Computed values

K2PtS2 in Immm by DFT-PBEsol => average volume per atom 23.6 Å³ per atom; vs measured: volume 23.82 Å³/atom (diffraction)
CsKF2 in R-3m by PET-MAD-S 1.6 (machine-learned potential) => average volume per atom 22.7 Å³ per atom
BaSrMg4Au2Ag2 in Amm2 by MACE-MPA-0 (machine-learned potential) => average volume per atom 25.6 Å³ per atom
AuRhS2 in R-3m by DFT-PBEsol => average volume per atom 18.5 Å³ per atom
Na4SeS in P4/mmm by DFT (r2SCAN) => average volume per atom 24.2 Å³ per atom
HgO in Pm-3n by DFT-PBEsol => average volume per atom 21.5 Å³ per atom; vs measured: HgO (Imm2): volume 16.13 Å³/atom (diffraction)
Sr3CdIn2 in P4/mmm by DFT-PBEsol => average volume per atom 31.9 Å³ per atom
MgAu2GeO4 in I-4 by DFT-PBEsol => average volume per atom 13.8 Å³ per atom
PdRuGe in P6_3/mmc by vdW-DF3-opt1 => average volume per atom 14.2 Å³ per atom
Na7LiS4 in Pm by DFT (r2SCAN) => average volume per atom 20.2 Å³ per atom
CaMnF6 in R-3, under biaxial strain of +1.5% in the (0001) plane by HISS => average volume per atom 16.1 Å³ per atom
MgLu2Zn in P4/mmm by hybrid DFT (HSE06) => average volume per atom 24.1 Å³ per atom
Co3N in P6_322 by optB86b-vdW => average volume per atom 9.4 Å³ per atom
Zn2AlNO2 in Cmc21 by DFT-PBEsol => average volume per atom 11.3 Å³ per atom
HfMoCo4 in F-43m by SevenNet-l3i5 (machine-learned potential) => average volume per atom 12.8 Å³ per atom
InSc3Ag2 in P4/mmm by DFT (r2SCAN) => average volume per atom 20.8 Å³ per atom
PtCo3 in Pm-3m by DFT-PBEsol => average volume per atom 11.7 Å³ per atom
NbNiSi in P6_3mc by hybrid DFT (HSE06) => average volume per atom 13.6 Å³ per atom
LiAgGa2Te4 in I-4 by MACE-MPA-0 (machine-learned potential) => average volume per atom 31.2 Å³ per atom
D03 Fe3Al, under biaxial strain of +2% in the (001) plane by DFT (LDA) (remark: doubtful: the run may have ended in a false, metastable or unconverged electronic or spin state) => average volume per atom 10.8 Å³ per atom
Al3NAs2 in P3m1 by hybrid DFT (HSE06) => average volume per atom 18.3 Å³ per atom
Zr2PdSb3 in P-4m2, +1.5% biaxial strain in the (001) plane by DFT (r2SCAN) => average volume per atom 22.9 Å³ per atom
Ag8SF6 in R-3 by DFT (r2SCAN) => average volume per atom 15.9 Å³ per atom
NiCu in R-3m by DFT-PBEsol => average volume per atom 10.8 Å³ per atom
La4Pd3O8 in I4/mmm, under biaxial strain of -0.8% in the (001) plane by DFT-PBEsol => average volume per atom 14.1 Å³ per atom
Cu2GaAlS4 in I-42m by DFT (LDA) => average volume per atom 17.9 Å³ per atom
Cu3TaS3Te in R3m by hybrid DFT (HSE06) => average volume per atom 22.9 Å³ per atom
In2Ga5P7 in R3m by MACE-MPA-0+D3(BJ) (machine-learned potential) => average volume per atom 21.8 Å³ per atom
BiAuTe2 in R-3m by hybrid DFT (HSE06) => average volume per atom 39.3 Å³ per atom
Ti2MoAl5 in Pmmm by MACE-MPA-0 (machine-learned potential) => average volume per atom 15.6 Å³ per atom
Bi3AsSe6 in R3m by GFN1-xTB (tight binding) => average volume per atom 24.7 Å³ per atom
Ba2RhVO6 in Fm-3m by DFT (r2SCAN) => average volume per atom 12.5 Å³ per atom